First-principles data

formula  space group  system  method  remark  result  measured
3R-CuGaO2  -  -  GGA-PBEsol  -  unit cell dimension a 2.974 angstrom; c-axis length 17.14 angstrom; crystallographic density Dx 6.271 g/cm^3; ⟨dNN⟩ 1.882 angstrom; minimum first-shell distance around Ga 1.993 angstrom; longest Ga bond length in the first coordination shell 1.993 angstrom  a = 2.977, c = 17.171 Å (delafossite), density 6.034 g/cm³ (X-ray)
Mn2B  I4/mcm  -  GGA-PBEsol  -  crystallographic density Dx 7.856 g/cm^3; ⟨dNN⟩ 2.106 angstrom; unit cell dimension a 5.012 angstrom; c-axis length 4.062 angstrom; mean Mn-site bond distance (CN = 15) 2.442 angstrom  density 7.2 g/cm³ (CuAl2 type, directly measured, not X-ray, direct density measurement), a = 5.148, c = 4.208 Å (diffraction)
HfWN  P3m1  -  r²SCAN  -  electronic DOS in a window of about ±0.2 eV centered on the Fermi energy 0.303 states/eV per atom; average electron speed at the Fermi level 6.477 10⁵ m/s; polycrystalline shear modulus in the Voigt-Reuss-Hill approximation 134.6 GPa; Hill Young's modulus EH 344.9 GPa; elastic modulus C11 448.8 GPa; elastic modulus C12 122.4 GPa  -
B2 RuAl  Pm-3m  pressurized to 2.5 GPa  WC  -  calculated band gap 0.0 eV  RuAl (Pm-3m) at ambient pressure: band gap 0 eV (metallic, no gap)
CsLaS2  R-3m  -  GGA-PBEsol  -  V/N 32 A^3/atom  -
InBPSb  P3m1  -  PET-MAD-S 1.6 (machine-learned potential)  -  elastic modulus C44 28.21 GPa; Poisson's ratio (Voigt–Reuss–Hill average) 0.267; estimated Vickers hardness (empirical correlation) 6.361 GPa; vL (polycrystal) 4.994 km s⁻¹; shear sound speed (polycrystalline) 2.815 km s⁻¹; θD from elastic constants 334.1 K  -
hawleyite (CdS)  -  pressurized to 2 GPa  GGA-PBEsol  -  unit cell dimension a 5.775 angstrom; crystallographic density Dx 4.983 g/cm^3; ⟨dNN⟩ 2.501 angstrom; minimum first-shell distance around Cd 2.501 angstrom; longest Cd bond length in the first coordination shell 2.501 angstrom; ΔV/V0 -2.953 %  CdS (cubic, F-43m) at ambient pressure: density 4.82 g/cm³; CdS (zincblende, F-43m) at ambient pressure: a = 5.82 Å (synthetic)
L12 Ni3Ge  Pm-3m  at 12 GPa  GGA-PBEsol  doubtful  ρ(300 K) 31 μΩ cm  -
cubic Rb2S  -  -  PBE0@PBE  -  calculated direct band gap 4.155 eV  -
ordered Mg0.5Zn0.5O  R-3m  -  GGA-PBEsol  without LO-TO splitting  ω_max(Γ) 535 cm-1  -
SrMg2N2  P-3m1  (0001) biaxial strain, ε = -0.8%  GGA-PBE  doubtful: the cell isn't fully relaxed  average electron effective mass 0.17 m₀  -
alpha-Ti  P63/mmc  at 12 GPa  r²SCAN  -  frequency of the lowest Γ-point optical mode (negative values denote imaginary frequencies) 145.0 cm-1  -